Crystal, Space group, System, Theory, Remark, Result, experiment
Sr4AlNbO8, "C2/m, #12", -, vdW-DF-cx, doubtful, conduction-band effective mass 1.03 m_0, -
Pb6CdZnSe8, "P2/m, #10", -1.5% isotropic strain within the (001) plane, GGA-PBE, -, average volume per atom 27.4 Å^3/atom, -
aluminum antimonide, -, -, PET-MAD-S 1.6+D3(BJ) (machine-learned potential), -, calculated Vickers hardness (empirical relation) 3.963 GPa; longitudinal sound speed in the polycrystalline material 4.534 km s⁻¹; transverse elastic wave velocity in the polycrystal 2.487 km s⁻¹; Debye temperature Θ_D from the average sound velocity 268.4 K, "Knoop hardness 4 GPa, longitudinal speed of sound 4.91 km/s, transverse speed of sound 2.84 km/s, Debye temperature 292 K (referred to 0 K)"
Li8GeO6, "R-3, #148", "+1.6% biaxial strain in (0001), no Poisson relaxation", GLLB-SC, doubtful, directionally averaged hole effective mass (harmonic mean) 1.630 m_0, -
HfPtSe4, C2/m, +2% biaxial strain in the (100) plane, vdW-DF-C09, -, computed energy gap 0.00 eV, -
Li3PS2Se2, P-421m, Cmm2 order with 29% unlike pairs, PET-OMAD-S (machine-learned potential), "doubtful: the cells may differ in a second way, such as a distortion that only some of them made, so their differences needn't come from the stated change", average volume per atom 20.6 Å^3/atom, -
FeSi-type osmium monosilicide, "P2_13, #198", -, PET-OMat-S (machine-learned potential), -, lowest optical-branch frequency at the BZ center (negative for an imaginary mode) 119.7 cm-1, -
MoReSTe3, "P3m1, #156", -, rev-vdW-DF2, -, average volume per atom 23.3 Å^3/atom, -
Cu3Sn, "Pmmn, #59", +1.6% isotropic strain within the (001) plane, GGA-PBE, -, unit cell dimension a 4.415 Å; unit-cell parameter b 5.586 Å; c lattice constant 4.787 Å; ρ 8.702 g/cm³; ⟨d_NN⟩ 2.653 Å; minimum first-shell coordination distance d_min of Cu 2.619 Å, "Cu3Sn (Pmmn): a = 4.32, b = 5.49, c = 4.74 Å (diffraction, on the paper's own axes); unstrained Cu3Sn (orthorhombic Cu3Ti type, Pmmn): density 8.9 g/cm³"
SnCO4, "Cc, #9", -, PBE+D3(BJ), doubtful, directionally averaged hole effective mass (harmonic mean) 5.208 m_0, -
K2NiO2, I4/mmm, -1.2% biaxial strain in the (001) plane, SevenNet-l3i5 (machine-learned potential), -, strain energy per atom 1.077 meV per atom; mean biaxial stress (tension positive) -0.702 GPa, -
ordered AlAs0.5Sb0.5, "Pmn2_1, #31", uniaxially strained by -4.5% along [010], PBE+D3(BJ), -, computed direct band gap 0.861 eV, -
GeSi3, P-4m2, +1.2% biaxial strain in the (100) plane, PET-OMAD-S (machine-learned potential), -, lowest optical-branch frequency at the BZ center (negative for an imaginary mode) 119.0 cm-1, -
Cd5Zn3SSe7, R3m, -1.2% biaxial strain in the (0001) plane, GGA-PBEsol, -, average volume per atom 25.1 Å^3/atom, -
ZrMo2N3, "P6_322, #182", -, LDA, -, heat of formation -1.17 eV per atom, -
ordered In0.5Sc0.5N, "I-42d, #122", -, r²SCAN, -, conduction-band effective mass 0.46 m_0, -